Calculated properties

LaAg2SnGe [I4mm] by DFT (PBEsol) → bulk modulus B 85 GPa
Ta2PtPd [#65] by optB88-vdW → bulk modulus B 230 GPa
Ti2WCu [#123] by PET-OMAD-S (machine-learned potential) → bulk modulus B 149 GPa
CaNb2O6 [C2/m] by PET-OMAD-S (machine-learned potential) → bulk modulus B 96 GPa
SnSi11 [#156] by DFT (PBEsol) → bulk modulus B 87 GPa
Be2CdZnTe4 [P3m1] by SevenNet-0 (machine-learned potential) → bulk modulus B 45 GPa
In2SnS [#122] by PET-OMAD-S (machine-learned potential) → bulk modulus B 42 GPa
Na2SrSiO4 [#121] by HISS → bulk modulus B 82 GPa
LaCuGa [Imm2] by PET-OMat-S (machine-learned potential) → bulk modulus B 59 GPa
Al6As5N [P31m] by DFT (PBEsol) → bulk modulus B 84 GPa
TiWGe2Si2 [#22] by DFT (PBEsol) → bulk modulus B 169 GPa
BeCuSn2As4 [I-42m] by MACE-MPA-0 (machine-learned potential) → bulk modulus B 62 GPa
SrMgPdZn [#160] by DFT (PBEsol) → bulk modulus B 43 GPa
BaGaNbO5 [C2/c] by DFT (PBEsol) → bulk modulus B 117 GPa
Cr3MnIn2 [#99] by DFT (PBEsol) (remark: doubtful) → bulk modulus B 102 GPa
InPO4 [I-4] by SevenNet-0+D3(BJ) (machine-learned potential) → bulk modulus B 18 GPa [experiment: InPO4 (Cmcm): bulk modulus 97 GPa (powder, synchrotron XRD in a diamond anvil cell)]
RbTlSe [#160] by DFT (PBEsol) → bulk modulus B 16 GPa
Mn2AlIn3 [#69] by DFT (PBEsol) → bulk modulus B 85 GPa
L12 Cu3Al by r2SCAN meta-GGA → bulk modulus B 149 GPa
vacancy-ordered double perovskite Cs2TeBr6 by DFT (PBEsol) → bulk modulus B 12 GPa [experiment: bulk modulus 14 GPa (powder, synchrotron X-ray diffraction to 10.3 GPa in neon)]
Cd4ZnHgSe6 [#1] by PET-OMat-S+D3(BJ) (machine-learned potential) → bulk modulus B 51 GPa
OsGaIn [#107] by DFT (PBEsol) → bulk modulus B 157 GPa
Ga3AlPN3 [Pm] by DFT (PBEsol) → bulk modulus B 149 GPa
Cu2TeCl6 [R-3] by PET-MAD-S 1.6+D3(BJ) (machine-learned potential) → bulk modulus B 18 GPa
Mg2SeBr2 [#164] by rev-vdW-DF2 → bulk modulus B 28 GPa
Sc6SnSi2Te3 [#12] by PET-OMAD-S (machine-learned potential) → bulk modulus B 67 GPa
PtCo2Pd [P4mm] by r2SCAN meta-GGA (remark: doubtful: it relaxed to a cell whose proportions differ from the given one's by over 8%) → bulk modulus B 209 GPa
CsMg4As3 [#123] by DFT (PBEsol) → bulk modulus B 28 GPa
Y2Ga [#140] by DFT (PBEsol) → bulk modulus B 59 GPa
Cd3Zn2Se2Te3 [#44] by DFT (PBEsol) → bulk modulus B 49 GPa
Ti3ZnCo2 [#123] by r2SCAN meta-GGA → bulk modulus B 165 GPa
ZrGeO4 [#65] by vdW-DF-cx → bulk modulus B 202 GPa [experiment: ZrGeO4 (I41/a): bulk modulus 238 GPa]